## AlLiP$_{2}$S$_{6}$, Te$_\text{P}$ center in a sheet, 1 in every 8 substituted
GGA-PBEsol results
a: 6.810 Å
b-axis lattice constant: 10.45 Å
thickness excluding van der Waals radii: 3.266 Å
mean dopant-site bond length (CN = 4): 2.466 Å
per-atom area change ΔA/A$_{0}$: 2.473 %

## ordered CuIn$_{1.5}$Ga$_{0.5}$ (space group P$\bar{4}$m2, No. 115)
r²SCAN results
a: 4.373 Å
unit cell dimension c: 6.154 Å

## CsNbO$_{8}$P$_{2}$ (space group C2/m, No. 12)
HSE results
a: 8.853 Å
b-axis lattice constant: 5.235 Å
unit cell dimension c: 9.029 Å

## PSbSnZn (space group I2$_{1}$2$_{1}$2$_{1}$, No. 24), In$_\text{Sn}$ center, 1 in every 8 substituted
r²SCAN results
a: 5.924 Å
b-axis lattice constant: 5.942 Å
unit cell dimension c: 12.15 Å
mean dopant-site bond length (CN = 4): 2.697 Å
per-atom volume change ΔV/V$_{0}$: -0.342 %

## Mn$_{5}$Si (space group P4/mmm, No. 123)
GGA-PBEsol results
a: 2.721 Å
unit cell dimension c: 8.527 Å
crystallographic density D$_{x}$: 7.966 g/cm3
mean nearest-neighbour distance: 2.388 Å
shortest interatomic contact: 2.384 Å

## CdCN2 (space group R-3m)
r²SCAN results
a: 3.547 Å
unit cell dimension c: 14.55 Å
crystallographic density D$_{x}$: 4.790 g/cm3
mean nearest-neighbour distance: 1.514 Å
shortest interatomic contact: 1.228 Å
lab value: a = 3.532, c = 14.555 Å (diffraction)

## D024 TiPt3 (space group P63/mmc)
r²SCAN results
a: 5.551 Å
unit cell dimension c: 9.039 Å
lab value: a = 5.52, c = 9.029 Å (D0_24, Ni3Ti type)

## AlAs$_{5}$Ga$_{5}$Sb (space group Pm, No. 6), Pb$_\text{Al}$ center, 1 in every 4 substituted
r²SCAN results
a: 7.087 Å
b-axis lattice constant: 4.087 Å
unit cell dimension c: 10.03 Å
mean dopant-site bond length (CN = 4): 2.768 Å
per-atom volume change ΔV/V$_{0}$: 1.999 %

## NbO$_{6}$Ta$_{2}$ (space group P4$_{2}$/mnm, No. 136)
r²SCAN results
a: 4.945 Å
unit cell dimension c: 8.693 Å
crystallographic density D$_{x}$: 8.604 g/cm3
mean nearest-neighbour distance: 2.019 Å
shortest interatomic contact: 1.984 Å

## PdSe$_{6}$Ta$_{2}$ (space group C2/m, No. 12)
r2SCAN+rVV10 results
a: 12.63 Å
b-axis lattice constant: 3.379 Å
unit cell dimension c: 10.50 Å
lab value: a = 12.418, b = 3.369, c = 10.395 Å (layered monoclinic, single crystal, 100 K, synchrotron single-crystal XRD, on the paper's own axes)

## ordered In$_{0.5}$Ga$_{1.5}$NAs (space group R3m, No. 160)
r²SCAN results
a: 3.650 Å
unit cell dimension c: 37.13 Å

## ordered Mg$_{0.2}$Zn$_{0.8}$Pt (space group P4/mmm, No. 123)
r²SCAN results
a: 2.877 Å
unit cell dimension c: 17.40 Å
crystallographic density D$_{x}$: 14.54 g/cm3
mean nearest-neighbour distance: 2.665 Å
shortest interatomic contact: 2.648 Å